SrZrTeO6 (space group P312, no. 149), pressurized to 9 GPa / PBEsol / CBM effective mass 0.54 m_0
Sr2Mg2ZnHg3Si4 (space group Cm, no. 8), lattice fixed to that of Sr2Mg2ZnCu3Si4 / r2SCAN / mean nearest-neighbour distance 2.569 Å / mean distance between the mercury site and the 7 closest atoms 2.700 Å
plutonium monosulphide (space group P6_3/mmc, no. 194), relaxed from the NiAs structure type / PBEsol / density of states N(E) averaged over approximately E_F ± 0.2 eV 2.808 states/eV per atom / average v_F 0.838 10⁵ m/s / spin polarisation in the vicinity of the Fermi level 87.63 % / largest local magnetic moment (spin contribution) 5.383 Bohr magnetons / relative total energy (Pm-3m phase taken as zero) -57.04 meV/atom
SbAlPAs (space group R3m, no. 160) / HSE06 / calculated electronic band gap 0.00 eV
Ni2Cu (space group Immm, no. 71) / PBEsol / formation energy from the elements 0.04 eV/atom
Hf3Pb (space group Cmcm, no. 63) / SevenNet-0 (machine-learned potential) (remark: doubtful; without LO-TO splitting) / top zone-centre optical mode 112 cm^-1
Pd5Cu3 (space group P4/mmm, no. 123) / PBEsol / bulk modulus 191 GPa
Ga5Al3TeSe7 (space group P3m1) / PET-OMat-S+D3(BJ) (machine-learned potential) / elastic stiffness coefficient c44 6.84 GPa / ν_H 0.274
RbKMg2BiSb (space group Aem2, no. 39) / HSE06 / calculated electronic band gap 1.33 eV
La2Ni3ZnSb4 (space group P-4m2) / PBEsol / lattice constant a 4.511 Å / lattice parameter c 10.01 Å / density 8.204 g/cm3 / mean nearest-neighbour distance 2.696 Å
CaRuCuSi2 (space group I-4m2, no. 119), -0.5% (001) biaxial strain / OFR2 / V/N 16.1 Å³/atom
Ba3SrAu2O (space group Cmme, no. 67) / PBEsol / V/N 30.6 Å³/atom
hexagonal barium difluoride / WC / calculated E_g^dir 6.045 eV; vs expt.: BaF2 (Fm-3m): smallest direct gap 11.0 eV (far-UV reflectance)
Y2MnPt3Si4 (space group P-4m2, no. 115) / HSE06 / density of states N(E) averaged over approximately E_F ± 0.2 eV 0.313 states/eV per atom / polycrystalline shear modulus in the Voigt-Reuss-Hill approximation 69.93 GPa / aggregate Young's modulus Y (VRH) 183.9 GPa / elastic stiffness coefficient c11 262.9 GPa / elastic stiffness coefficient c12 103.1 GPa / elastic stiffness coefficient c13 130.1 GPa
Zr2GeC MAX phase (space group P63/mmc) / SCAN / density of states N(E) averaged over approximately E_F ± 0.2 eV 0.358 states/eV per atom
Mn2FeNi3 (space group P4/mmm, no. 123) / MEAM (force field) / bulk modulus 166 GPa
AgSc4AlSe8 (space group P-42m) / PBEsol / harmonic mean of the directional hole effective masses 0.981 m_0 / polycrystalline shear modulus in the Voigt-Reuss-Hill approximation 4.16 GPa / aggregate Young's modulus Y (VRH) 11.79 GPa / elastic stiffness coefficient c11 31.30 GPa / elastic stiffness coefficient c12 20.72 GPa
Ga2CrTeO8 (space group Cmmm), on the lattice of In2CrTeO8 / PBEsol / total magnetic moment per atom 0.17 μB/atom
Mn4Co8ZnIn3 (space group Pm-3m, no. 221), -0.5% (110) biaxial strain / PBEsol+DMFT / calculated electronic band gap 0.00 eV
Rb2KAg3Sb2 (space group R-3m), -1% biaxial strain in the (10-10) plane / PBEsol / strain energy 0.630 meV/atom / average in-plane stress (tensile positive) -0.313 GPa
TiCo7 (space group P-6m2) / EAM (force field) / elastic stiffness coefficient c44 55.88 GPa / ν_H 0.348 / longitudinal sound speed in the polycrystalline material 5.552 km/s / isotropic aggregate V_S 2.679 km/s / θ_D from elastic constants 393.1 K
TiNiCuAl (space group P-3m1, no. 164) / HSE06 / formation energy from the elements -0.41 eV/atom
Cu4Rh2NiAl7 (space group C2/m, no. 12), lattice fixed to that of Ru4Rh2NiAl7 / r2SCAN / density of states N(E) averaged over approximately E_F ± 0.4 eV 0.280 states/eV per atom
Sr2NiCuP2 (space group P-6m2, no. 187) / HSE06 / formation energy from the elements -0.90 eV/atom
Nb4Au (space group Fmmm, no. 69) / PET-OMAD-S (machine-learned potential) (remark: without LO-TO splitting) / top zone-centre optical mode 200 cm^-1
LaNiSi (space group I4_1md, no. 109) / HSE06 / formation energy from the elements -0.75 eV/atom
Zr3VC2P2 (space group P-3m1) / r2SCAN / formation energy from the elements -1.10 eV/atom
MgCd2Zn3S6 (space group P3m1, no. 156), -1% (11-20) biaxial strain / SCAN0 / calculated electronic band gap 3.49 eV
CSe2 (space group P42/mnm), at 4.5 GPa / rVV10 (remark: without LO-TO splitting) / top zone-centre optical mode 1242 cm^-1
Ge2H12B2N2 (space group P2_1/c, no. 14) / DD-RSH-CAM / calculated E_g^dir 6.632 eV
Sc4RhCo2Hg (space group R-3m, no. 166) / r2SCAN / V/N 17.6 Å³/atom
AsTeCl, free-standing 2D crystal / r2SCAN (remark: doubtful) / E_vac − E_CBM 3.64 eV